Calculated properties

Crystal & Symmetry & System & Method & Remark & Result & experiment \\
\hline
Ca1 O6 Ru1 Sb2 & No. 146 & -4.5% [0001] uniaxial strain, lateral dimensions fixed & OFR2 & - & D(E) averaged from about 0.2 eV below to about 0.2 eV above EF 0.404 states/eV per atom; near-EF spin polarization -93.04 %; maximum spin magnetic moment on a single atom 1.274 μ_B & - \\
Ir1 Si2 & No. 12 & - & DFT (r2SCAN) & - & mass per unit volume 9.273 g/cm3; ⟨dNN⟩ 2.393 angstrom; lattice parameter a 8.208 angstrom; unit-cell edge length b 3.498 angstrom; length of lattice vector c 7.164 angstrom; conventional unit cell angle β 120.1 ° & - \\
Al5 Cu1 Mn4 & No. 123 & - & DFT-LDA & - & D(E) averaged from about 0.2 eV below to about 0.2 eV above EF 0.537 states/eV per atom; near-EF spin polarization -33.81 %; maximum spin magnetic moment on a single atom 2.088 μ_B; spin-orbit-induced magnetic anisotropy energy (positive for an easy axis) 0.133 meV atom⁻¹; E_MCA/V (easy axis positive) 1.673 MJ/m³; orbital magnetic moment μL of the most magnetic species 0.048 μ_B & - \\
I4 Sr1 V1 & No. 10 & - & r2SCAN+D3(BJ) & - & ⟨d⟩ from the Sr site to its 6 NNs 3.237 angstrom & - \\
beta-quartz GeO2 & P6222 & - & PET-OMat-S (machine-learned potential) & - & volume 16.8 Å3/atom & GeO2 (P42/mnm): volume = 9.22 Å³/atom (diffraction) \\
Ga4SbBi3 & R3m & +1.12% shear strain between [1-100] and [0001] & DFT (r2SCAN) & - & D(E) averaged from about 0.2 eV below to about 0.2 eV above EF 0.048 states/eV per atom; ΔE vs. the undeformed cell 0.279 meV atom⁻¹; σ_shear 0.260 GPa & - \\
Bi2 La2 Ni1 Pd1 & No. 187 & fixed La₂PdNiSb₂ cell & DFT (r2SCAN) & - & calculated energy band gap 0.00 eV & - \\
ordered In₀.₅Ga₀.₅As₀.₅Sb₀.₅ & No. 47 & - & DFT (PBEsol) & - & D(E) averaged from about 0.2 eV below to about 0.2 eV above EF 0.494 states/eV per atom; mean magnitude of the group velocity on the Fermi surface 7.412 10⁵ m/s & - \\
Cd1 Hg1 Mg1 Se3 & No. 20 & fixed MgCdHgS₃ cell & DFT (PBEsol) & - & calculated minimum direct energy gap 1.292 eV & - \\
Bi1 In2 La1 O6 & No. 31 & (010) in-plane biaxial strain of -0.5% & hybrid DFT (HSE06) & - & calculated energy band gap 4.09 eV & - \\
B2 Cr1 & No. 166 & (101̄0) biaxial strain, ε∥ = +2.4%, ε⊥ = 0 & DFT (PBEsol) & - & D(E) averaged from about 0.2 eV below to about 0.2 eV above EF 0.436 states/eV per atom; ΔE vs. the undeformed cell 20.21 meV atom⁻¹; avg. in-plane stress (+ = tension) 16.63 GPa & - \\
As1 B1 Zr2 & No. 63 & - & AM05 & doubtful: it includes the strain energy of another functional's geometry & E_f -0.83 eV atom⁻¹ & - \\
ordered SrCaMg₀.₅Cd₀.₅P₂ & No. 8 & - & GLLB-SC & - & calculated energy band gap 2.50 eV & - \\
Se1 Ti1 Zr3 & No. 221 & - & DFT (r2SCAN) & - & volume 24.3 Å3/atom & - \\
Au2 Sb1 Sn1 & No. 123 & - & hybrid DFT (HSE06) & - & D(E) averaged from about 0.2 eV below to about 0.2 eV above EF 0.381 states/eV per atom; mean magnitude of the group velocity on the Fermi surface 12.61 10⁵ m/s & - \\
Cr1 H6 Rb3 & No. 225 & - & N12 & - & net spin moment 0.30 μB per atom & - \\